First-principles data

compound & symmetry & system & experimental value & method & remark & calculated band gap Eg [eV] \\
\hline
MgZnO2 & P3m1 & +2% biaxial strain in the (0001) plane & Mg0.5Zn0.5O (alloy): band gap = 4.5 eV (film) & PBE & - & 1.7 \\
Ta3 W2 & Fmmm & -3% [100] uniaxial strain, lateral dimensions fixed & - & PBEsol & - & 0.0 \\
Al1 Ga3 In4 N8 & P3m1 & (11-20) in-plane biaxial strain of -1.5%, no out-of-plane cell relaxation & - & PBEsol & - & 0.0 \\
K1 O6 Pb2 Sc1 & Amm2 & - & - & WC & - & 0.0 \\
Li2 O6 Sb1 Ta1 & R3 & P = 6 GPa & - & HSE06@PBE & - & 5.0 \\
GeSi7 & Pm & - & - & LAK & - & 0.9 \\
O6 Pb2 Sn1 Ti1 & P4/mmm & - & - & HSE06 & - & 3.5 \\
As1 B2 Ga2 N3 & Pmm2 & - & - & HSE06@PBE & - & 1.8 \\
S2 Se2 Sn1 Ti1 & - & atomically thin sheet, biaxial strain ε∥ = +4.5% & - & revPBE & - & 0.0 \\
C1 Ge5 Si6 & Cm & shear strain of +3.6% between the [001] and [010] directions & - & HSEsol & - & 0.6 \\
O2 Pb1 Te1 Ti1 & I4mm & P = 20 GPa & - & r2SCAN & - & 0.0 \\
Mg1 Ru1 Sn4 & I4/mcm & (001)-plane biaxial strain: -1.2% & - & PBE & - & 0.0 \\
Al2 Ir1 Pt1 & P4/mmm & (001)-plane biaxial strain: +3% & - & revTPSS & - & 0.0 \\
Mo4 S1 Se7 & Pm & -1% uniaxial strain parallel to [100] & - & GFN1-xTB (tight binding) & doubtful: it relaxed to a cell whose proportions differ from the given one's by over 8% & 1.0 \\
Ta3WC4 & R-3m & at 20 GPa & - & WC & - & 0.0 \\
C2 Hf4 N3 Zr1 & Imm2 & (001)-plane biaxial strain: +3% & - & RPBE & - & 0.0 \\
A-type Y2O3 & P-3m1 & - & Y2O3 (Ia-3): band gap = 5.6 eV (approximate) & LDA & - & 4.1 \\
Ga8Se7S & P3m1 & -3.6% biaxial strain in the (0001) plane, other dimensions held & - & HSE06@PBE & - & 1.9 \\
Al1 Co1 Pt1 & F-43m & - & - & LDA & - & 0.0 \\
CaCdPt5Zn5 & P3m1 & on the lattice of CaCdNi5Zn5 & - & PBEsol & - & 0.0 \\
Cl1 I1 Li6 Se2 & P4/mmm & - & - & WC & - & 3.2 \\
S8 Ta1 V1 & P422 & - & - & PBEsol & - & 0.0 \\
Ag1 N1 S2 & Imm2 & P = 2 GPa & - & r2SCAN+D3(BJ) & - & 0.0 \\
Cd1 Se1 Si1 Te2 & - & atomically thin sheet, εyy = +1%, other strain components zero, y in-plane and ⊥ shortest lattice vector & - & PBE & - & 0.0 \\
N2 Sc1 Y1 & P4/mmm & shear strain of +1.8% between the [001] and [110] directions & - & PBE0 & - & 1.7 \\
Bi1 Fe2 O6 P1 & R3m & ↑↓↑↓ spin stacking of (10-11) planes & - & LDA & - & 0.2 \\
Al1 In1 O3 & C2/m & - & - & r2SCAN+rVV10 & - & 2.6 \\
O6 Pb2 Ti1 Zr1 & P4mm & - & - & HSE06 & - & 3.5 \\
baddeleyite-type HfO2 & - & +3% uniaxial strain parallel to [010] & unstrained HfO2 (monoclinic, P21/c): band gap = 5.8 eV & LDA & - & 3.9 \\
Bi1 Cl6 Cs2 Na1 & P4/mmm & P = 8 GPa & Bi1 Cl6 Cs2 Na1 (Fm-3m) at ambient pressure: optical gap = 3.42 eV (UV-vis absorption) & PBEsol & - & 1.7 \\
HfSSe & - & sheet & - & LDA & - & 0.5 \\
Mo1 S1 Te3 W1 & P3m1 & +2% uniaxial strain parallel to [11-20] & - & HSEsol & - & 0.7 \\